Calculations on GaS [R3m] with PBE+D3(BJ) yield a static dielectric constant of 9.0. Experimentally, GaS (P63/mmc) has a static permittivity of 8.63 (average over crystal directions).
With MACE-MPA-0 (machine-learned potential), we obtain for NbTiSr2O6 [P4/mmm] a cell volume per atom of 13.0 Å^3/atom.
Calculations on ScGaAl2P4 [P4/mmm] (+1% biaxial strain in the (001) plane) with DFT-r2SCAN yield a D(E) averaged from about 0.2 eV below to about 0.2 eV above EF of 0.254 states/eV per atom and a mean in-plane stress σ∥ (positive = tensile) of 1.906 GPa.
Calculations on Sn2Cu3Ni3 [Pm] ((001) biaxial strain, ε∥ = +3%, ε⊥ = 0) with DFT-PBE yield a D(E) averaged from about 0.2 eV below to about 0.2 eV above EF of 0.570 states/eV per atom, an E_strain of 20.78 meV/atom and a mean in-plane stress σ∥ (positive = tensile) of 7.709 GPa.
Calculations on VTaO5 [Pmn2_1] with TPSS (remark: doubtful: it includes the strain energy of another functional's geometry) yield a heat of formation of -2.48 eV per atom.
Calculations on Ti3ZrO8 [Cmmm] (ε_biax = -1.6% in the (010) plane) with vdW-DF (remark: doubtful) yield an average electron effective mass of 1.02 m0.
With DFT (LDA), we obtain for NbTaC2 [R-3m] a D(E) averaged from about 0.2 eV below to about 0.2 eV above EF of 0.327 states/eV per atom and a mean Fermi velocity ⟨vF⟩ of 7.741 10⁵ m/s.
With PET-OMAD-S (machine-learned potential), we obtain for trigonal Te [P3121] a cell volume per atom of 31.8 Å^3/atom. Measurements on it find a volume of 34.00 Å³/atom (diffraction).